Calculated properties

- PSe$_2$Ti$_2$ (space group R$\bar{3}$m), 2D sheet, 3L: rVV10 DOS within ~0.2 eV of E$_F$ 0.434 states/eV per atom
- AsLi$_2$NaO$_4$ (space group Pmn2$_1$): GW (G0W0 from HSE06) calculated largest spacing between adjacent energy levels near the Fermi level 7.830 eV, calculated occupied-unoccupied gap 7.830 eV
- MoReS3Se (space group Cm), sheet, 2 layers: r2SCAN+SOC (remark: doubtful) E$_{vac}$ − E$_F$ 4.28 eV
- Ti-Sn compound Ti$_5$Sn$_3$ (space group P6$_3$/mcm), substitutional Lu impurity at the Sn site (Lu$_{Sn}$), 1-in-12 replacement: r2SCAN+SOC DOS within ~0.4 eV of E$_F$ 0.895 states/eV per atom
- Sr4BiTe3 (space group Pm-3m), neutral Bi-on-Sr antisite (next to 6 Te), 32-atom cell, from the pure elements: HSE06 (remark: doubtful: it includes the strain energy of another functional's geometry) defect formation enthalpy ΔH$_f$ 3.30 eV
- Mn$_3$Fe$_8$Si$_5$ (manganese iron silicide) (space group Pm$\bar{3}$m): PBEsol+DMFT largest screened d-shell local moment in the paramagnetic phase 2.739 μB, max. instantaneous d moment 3.065 μB
- Zn3SSeTe (space group Imm2): PBEsol compression modulus 63 GPa
- Mg-La-Ga-Al compound MgLaGa$_2$Al (space group I$\bar{4}$m2), (100)-oriented surface, thickness t = 6.5 Å: r2SCAN+SOC E$_{vac}$ − E$_F$ 4.09 eV
- NbAs2 (space group C2/m), Cr substituting for Nb, 16.7% Cr: r2SCAN+SOC highest spin moment of any atom 2.399 μB, largest magnitude of the atomic orbital moment μ$_L$ 0.011 μB
- Cd$_3$S$_2$Se$_2$Zn (010) surface (space group Amm2), thickness t = 10.5 Å: LDA EA 4.08 eV
- Y-Au-Al compound Y$_5$Au$_4$Al (space group P4/mmm), (101)-oriented surface, thickness t = 3.5 Å: r2SCAN E$_{vac}$ − E$_F$ 3.26 eV
- hexagonal GeSb4Te7 (space group P-3m1), Mn substituting for Ge, 1 in 4: PBEsol+SOC total magnetic moment per cell 4.997 μB, highest spin moment of any atom 4.112 μB, largest magnitude of the atomic orbital moment μ$_L$ 0.037 μB
- Y$_3$WO$_7$ (yttrium tungsten oxide) (space group C222$_1$), neutral antisite Y on the W sublattice (Y$_{W}$), 44-atom cell, chemical potentials of the pure elements: HSE06 (remark: doubtful: it includes the strain energy of another functional's geometry) defect formation enthalpy ΔH$_f$ -6.02 eV
- AuAlS$_2$ (gold aluminum sulfide) (space group C2/c), (001)-oriented surface, thickness t = 5.8 Å: r2SCAN EA 3.65 eV
- YScPt2 (space group P21/m), Ta substituting for Y, 1 in 8: r2SCAN+SOC DOS within ~0.4 eV of E$_F$ 0.477 states/eV per atom
- RbCuCl$_3$ (rubidium copper chloride) (space group I4/mmm), (100)-oriented surface, thickness t = 10.2 Å: r2SCAN+SOC (remark: doubtful: it includes the strain energy of another functional's geometry) surface energy per unit area 0.21 J m-2
- LaInF$_6$ (lanthanum indium fluoride) (space group Fm$\bar{3}$m), neutral interstitial H (H$_{i}$), supercell size: 32 atoms: PBEsol (remark: doubtful: two programs disagree under PBEsol) highest spin moment of any atom 0.905 μB
- Cd$_3$Hg$_3$S$_2$Se$_4$ (space group P1): r2SCAN (remark: doubtful: the gap is so narrow that the bands may be inverted) reciprocal of the direction-averaged inverse hole effective mass 0.091 m_e
- Pd-Au-Ag compound PdAuAg$_4$ (space group C2/m), (100)-oriented surface, thickness t = 8.5 Å: EAM (force field) surface energy per unit area 1.06 J m-2
- Nb-Pd-Pt compound Nb$_4$Pd$_7$Pt$_5$ (space group Cm): PET-OMat-S (machine-learned potential) compression modulus 219 GPa
- Zr-Ti-Ir compound ZrTi$_4$Ir (space group C2/m), (100)-oriented surface, thickness t = 12.1 Å: r2SCAN DOS within ~0.2 eV of E$_F$ 1.078 states/eV per atom
- Bi$_2$SeTe$_2$ (space group C2/m): GFN1-xTB (tight binding) G$_H$ 16.41 GPa, aggregate Young's modulus Y (VRH) 45.17 GPa, polycrystalline Poisson's ratio ν (Hill average) 0.376
- Al$_4$CdP$_4$Se (space group R3m), neutral P vacancy (V$_{P}$) (site 3 of 4), supercell size: 40 atoms: LDA (remark: doubtful: the moment doesn't fit the electron count, so bands are partly filled on this k-mesh) total magnetic moment per cell 0.556 μB, highest spin moment of any atom 0.033 μB
- Ti$_2$VC$_2$ (titanium vanadium carbide) (space group C2/m), (001)-oriented surface, thickness t = 11.0 Å: r2SCAN DOS within ~0.2 eV of E$_F$ 0.650 states/eV per atom
- Cd$_4$S$_3$Se (space group Pmn2$_1$), substitutional Ga impurity at the Cd site (Ga$_{Cd}$) (site 1 of 3), 1-in-16 replacement: r2SCAN substitutional energy 1.08 eV
- Ca-Pt-Pd-Al compound CaPtPdAl$_2$ (space group P4/nmm): PBEsol DOS within ~0.4 eV of E$_F$ 0.494 states/eV per atom
- rutile (O$_2$Ti): r2SCAN volume 10.4 Å³/atom [expt.: volume 10.41 Å³/atom (diffraction)]
- USi$_3$ (uranium silicide) (space group Pm$\bar{3}$m): HSE06 DOS within ~0.4 eV of E$_F$ 0.515 states/eV per atom
- zircon LuO$_4$V: SCAN calculated largest spacing between adjacent energy levels near the Fermi level 3.359 eV, calculated occupied-unoccupied gap 3.359 eV [expt.: band gap 3.79 eV (normal-incidence reflectance maximum)]
- Mg-Ir-In compound MgIr$_2$In (space group Fm$\bar{3}$m), (110)-oriented surface, thickness t = 6.7 Å: optB88-vdW E$_{vac}$ − E$_F$ 4.59 eV
- CNb$_2$P MAX phase, substitutional As impurity at the P site (As$_{P}$), with 25% arsenic: PBEsol+SOC DOS within ~0.4 eV of E$_F$ 0.348 states/eV per atom
- Zr4O (space group Pm-3m), neutral Zr vacancy (14-fold site), 40-atom cell: r2SCAN DOS within ~0.4 eV of E$_F$ 0.793 states/eV per atom